Computed values

* tetragonal Sr4Pd (I4/mmm, No. 139): r2SCAN+rVV10 volume 45.2 Å³/atom
* orthorhombic Ti2NiPd (Pmm2, No. 25): r2SCAN volume 14.5 Å³/atom
* orthorhombic TaVMn (Imma, No. 74): r2SCAN volume 14.2 Å³/atom
* KSrInBr6 (P-31c): r2SCAN+rVV10 volume 35.7 Å³/atom
* CoNi6Zn3 (P21/m): r2SCAN volume 11.2 Å³/atom
* hexagonal MnBe2 (P63/mmc, No. 194): r2SCAN volume 9.3 Å³/atom
* Rb3CeSm3S8 (R-3m): r2SCAN+rVV10 volume 29.9 Å³/atom
* monoclinic CuPO3F·2H2O (P21/c, No. 14): r2SCAN+rVV10 volume 10.0 Å³/atom [experiment: volume 10.51 Å³/atom (293 K, diffraction)]
* monoclinic KTlAs2 (Pm, No. 6): r2SCAN+rVV10 volume 29.4 Å³/atom
* SrTaO2N (C2221): r2SCAN volume 13.1 Å³/atom
* ReP2O7 (P21): r2SCAN volume 13.3 Å³/atom
* rhombohedral BaPtCu2 (R3m, No. 160): r2SCAN volume 22.3 Å³/atom
* orthorhombic BaCuPo2O7 (Ama2, No. 40): r2SCAN volume 15.1 Å³/atom
* Mn3ZnC (Pm-3m): r2SCAN volume 12.5 Å³/atom
* Ba2HfTcO6 (Fm-3m): r2SCAN volume 13.8 Å³/atom
* orthorhombic Ba2PuAmO6 (Immm, No. 71): r2SCAN+U volume 17.1 Å³/atom
* orthorhombic Fe3Ni3Ga2 (Pmmm, No. 47): r2SCAN volume 11.8 Å³/atom
* monoclinic Ta3Te4S2 (C2/m, No. 12): r2SCAN+rVV10 volume 25.1 Å³/atom
* orthorhombic LiCrZrS4 (Imma, No. 74): r2SCAN volume 19.8 Å³/atom
* monoclinic CoSn6Sb (C2/m, No. 12): r2SCAN volume 27.9 Å³/atom
* tetragonal LaAuZnAl2 (I-4m2, No. 119): r2SCAN volume 20.6 Å³/atom
* orthorhombic FePO4 (iron(III) phosphate) (C2221, No. 20): r2SCAN+U volume 15.5 Å³/atom [experiment: FePO4 (P3121): volume 13.73 Å³/atom (diffraction)]
* orthorhombic KAlP2S6 (Fdd2, No. 43): r2SCAN+rVV10 volume 25.5 Å³/atom
* monoclinic La4Sb3Te (P2/c, No. 13): r2SCAN+rVV10 volume 34.5 Å³/atom